{"compound": "Mo3WTe8", "space_group": "Imm2", "method": "r²SCANh", "computed smallest valence-to-conduction band gap at the same k-point [eV]": 1.450}
{"compound": "K2 O4 P1 Tl1", "space_group": "Imm2", "system": "ε_biax = +1.5% in the (001) plane", "method": "HLE17", "computed smallest valence-to-conduction band gap at the same k-point [eV]": 4.900}
{"compound": "Sr3In2O6", "space_group": "I4/mmm", "system": "-0.75% biaxial strain in the (001) plane", "method": "hybrid DFT (HSE06)", "computed smallest valence-to-conduction band gap at the same k-point [eV]": 3.250}
{"compound": "C3H20N4Se10", "space_group": "Fmm2", "method": "HSE06+D3(BJ)", "computed smallest valence-to-conduction band gap at the same k-point [eV]": 1.956}
{"compound": "C20H18F2N2O4", "space_group": "P-1", "system": "0.5 GPa", "method": "rev-vdW-DF2", "computed smallest valence-to-conduction band gap at the same k-point [eV]": 1.233}
{"compound": "GaAlBSb3", "space_group": "Cm", "method": "GW (G0W0@r²SCAN)", "computed smallest valence-to-conduction band gap at the same k-point [eV]": 1.072}
{"compound": "Mg1 O6 Sn5", "space_group": "P4mm", "system": "ε_biax = +1% in the (001) plane", "method": "HSE06@PBE", "computed smallest valence-to-conduction band gap at the same k-point [eV]": 2.037}
{"compound": "Ca2 Nb2 O7", "space_group": "C2/m", "system": "ε_biax = +1% in the (001) plane", "method": "DFT (r2SCAN)", "computed smallest valence-to-conduction band gap at the same k-point [eV]": 4.679}
{"compound": "Ca1 Hg2 Mg1 S7 Zn3", "space_group": "Cm", "system": "0.5 GPa", "method": "hybrid DFT (HSE06)", "computed smallest valence-to-conduction band gap at the same k-point [eV]": 2.418}
{"compound": "CaBiSe2Br", "space_group": "C2/m", "system": "-1.5% biaxial strain in the (001) plane", "method": "AM05", "computed smallest valence-to-conduction band gap at the same k-point [eV]": 1.904}
{"compound": "ZnTe", "space_group": "P6422", "system": "-3.6% biaxial strain in the (11-20) plane", "method": "GW (G0W0@r²SCAN)", "computed smallest valence-to-conduction band gap at the same k-point [eV]": 1.312, "measured": "unstrained ZnTe (F-43m): band gap = 2.26 eV (bulk)"}
{"compound": "C6 F15 P1", "space_group": "R-3", "system": "1.5 GPa", "method": "HSE06+D3", "computed smallest valence-to-conduction band gap at the same k-point [eV]": 6.322}
{"compound": "Mo1 O6 Sr3", "space_group": "C2/m", "method": "evGW0@r²SCAN", "computed smallest valence-to-conduction band gap at the same k-point [eV]": 4.444}
{"compound": "Li3SbS3", "space_group": "R-3", "system": "+2% biaxial strain in the (0001) plane", "method": "hybrid DFT (HSE06)", "computed smallest valence-to-conduction band gap at the same k-point [eV]": 2.958}
{"compound": "ordered Ga0.25Al0.75P", "space_group": "Pmm2", "system": "ε_biax = +1.5% in the (100) plane", "method": "hybrid DFT (HSE06)", "computed smallest valence-to-conduction band gap at the same k-point [eV]": 2.220}
{"compound": "Cu6 Mo1 S8 Sn1", "space_group": "F-43m", "system": "shear strain of +5.4% between the [110] and [001] directions", "method": "DFT-PBEsol", "computed smallest valence-to-conduction band gap at the same k-point [eV]": 0.374}
{"compound": "Mg3 Se5 Te1 Zn3", "space_group": "P3m1", "method": "hybrid DFT (HSE06)", "computed smallest valence-to-conduction band gap at the same k-point [eV]": 1.691, "orientationally averaged effective hole mass (harmonic average) [m_e]": 0.345}
{"compound": "scheelite-type SrMoO4", "space_group": "I41/a", "method": "HISS", "computed smallest valence-to-conduction band gap at the same k-point [eV]": 5.954, "orientationally averaged effective hole mass (harmonic average) [m_e]": 2.320}
{"compound": "Rb2CdGeSe4", "space_group": "I-4", "system": "+3% shear strain between [100] and [001]", "method": "SOGGA11", "computed smallest valence-to-conduction band gap at the same k-point [eV]": 2.332}
{"compound": "pyrite-type SiN2", "system": "uniaxial [001] strain of -1.2%", "method": "HSE12", "computed smallest valence-to-conduction band gap at the same k-point [eV]": 7.889}
{"compound": "C10H8", "space_group": "P2_1/c", "system": "1.5 GPa", "method": "r²SCAN+D3(BJ)", "computed smallest valence-to-conduction band gap at the same k-point [eV]": 3.194, "measured": "C10H8 (P21/c) at ambient pressure: optical gap = 3.9 eV (lowest singlet exciton)"}
{"compound": "C2H4Sb4", "space_group": "Cc", "system": "1.5 GPa", "method": "evGW0@r²SCAN", "computed smallest valence-to-conduction band gap at the same k-point [eV]": 1.194}
{"compound": "O4 W1 Zn1", "space_group": "I4_1/a", "method": "hybrid DFT (HSE06)", "computed smallest valence-to-conduction band gap at the same k-point [eV]": 3.818}
{"compound": "SnGe4S3Te2", "space_group": "R3m", "system": "+1.6% biaxial strain in the (0001) plane", "method": "hybrid DFT (HSE06)", "computed smallest valence-to-conduction band gap at the same k-point [eV]": 0.886}